FeCo3Al2 (space group P4/mmm, tetragonal)
functional: WC
atomic volume: 11.3 Å^3/atom

Be2HgSSe2 (space group Cmc21, orthorhombic)
functional: MACE-MPA-0 (machine-learned potential)
bulk modulus: 69 GPa

Hg3Zn5S6Te2 (space group P3m1)
functional: PET-OMAD-S (machine-learned potential)
stiffness matrix element C44: 16.34 GPa
ν_H: 0.350
aggregate compressional wave velocity V_P: 3.768 km/s
aggregate shear-wave velocity V_S: 1.808 km/s
elastic Debye temperature θ_D: 211.1 K

In2Ti2O7 (space group C2/m, monoclinic), biaxially strained by +2% in the (001) plane
functional: hybrid DFT (HSE06)
lattice parameter a: 6.600 Å
b lattice parameter: 9.263 Å
unit-cell parameter c: 5.111 Å
density ρ: 4.748 g cm⁻³
mean NN distance: 1.883 Å
shortest Ti–X distance (X in the first shell): 1.801 Å

HfRhCuZn (space group I-4m2)
functional: OFR2
atomic volume: 14.6 Å^3/atom

Li2CuSbS4 (space group Pc, monoclinic), biaxially strained by +1% in the (001) plane
functional: DFT (r2SCAN)
strong-absorption onset (α = 10 μm⁻¹): 1.697 eV
reflectance at 589 nm: 22.94 %
n(589 nm): 2.292
589 nm extinction coefficient: 1.030
n(193 nm): 2.311
193 nm extinction coefficient: 1.829

C5H4I2OS2 (space group C2/c, monoclinic)
functional: SevenNet-0+D3(BJ) (machine-learned potential)
bulk modulus: 16 GPa

perovskite SrVO3
functional: DFT (PBEsol)
atomic volume: 11.2 Å^3/atom
expt.: volume 11.33 Å³/atom (diffraction)

ordered In0.875Al0.125Sb (space group Amm2, orthorhombic)
functional: r²SCAN+D3(BJ)
ΔE_f: -0.21 eV per atom

CaPb2Se3 (space group I4/mmm, tetragonal)
functional: PBE0
calculated bandgap energy: 2.01 eV

neptunium dihydride (space group Fm-3m, cubic), biaxially strained by +0.8% in the (001) plane
functional: DFT (PBEsol)
remark: not the ground state
magnetic moment per atom: 1.28 Bohr magnetons per atom

PtCu3 (space group P4/nmm, tetragonal), +2.4% equibiaxial strain in (001), other strain components zero
functional: PET-MAD-S 1.6 (machine-learned potential)
strain energy per atom: 14.96 meV per atom
direction-averaged in-plane stress σ_ip (positive for tension): 7.446 GPa

CrPtF6 (space group P-1, triclinic)
functional: DFT (r2SCAN)
calculated bandgap energy: 1.18 eV

BaMnP (space group P4/nmm)
functional: DFT (PBEsol)
atomic volume: 24.1 Å^3/atom

V3Fe2Pt (space group P3m1, trigonal)
functional: DFT (PBEsol)
lowest ω_opt(Γ) (< 0 if imaginary): -105.2 1/cm

PbTiGeO5 (space group C2/c, monoclinic), under an applied pressure of 16 GPa
functional: DFT (r2SCAN)
remark: doubtful: two programs disagree under PBEsol
shortest O–X distance (X in the first shell): 1.737 Å

RbGdTe2 (space group R-3m, rhombohedral), in the RbCeTe2 lattice
functional: DFT (PBEsol)
maximum local spin moment: 6.765 μ_B

Mn2Pt5Co (space group P3m1, trigonal)
functional: MVS
magnetic moment per atom: 1.48 Bohr magnetons per atom

CaLa2O4 (space group Fd-3m, cubic)
functional: DFT (PBEsol)
bulk modulus: 97 GPa

SrHfO3 (space group Cmcm)
functional: DFT (r2SCAN)
atomic volume: 20.9 Å^3/atom

eta-uranium(VI) oxide, shear strain of +3.6% between the [100] and [010] directions
functional: DFT (PBEsol)
calculated minimum direct energy gap: 1.990 eV
expt.: unstrained UO3 (P21): band gap 2.17 eV (experimental value quoted from Idriss)

AlBN2 (space group P-4m2, tetragonal), +3% equibiaxial strain in (110), other strain components zero
functional: DFT (PBEsol)
remark: without LO-TO splitting
maximum zone-center phonon frequency (no LO-TO splitting): 1010 1/cm

NaAlAg2Cl6 (space group R3), at 6 GPa
functional: RS-DDH
calculated bandgap energy: 5.58 eV

RuIn3 (space group P42/mnm), -0.8% uniaxial strain along [100]
functional: DFT (PBEsol)
atomic volume: 22.0 Å^3/atom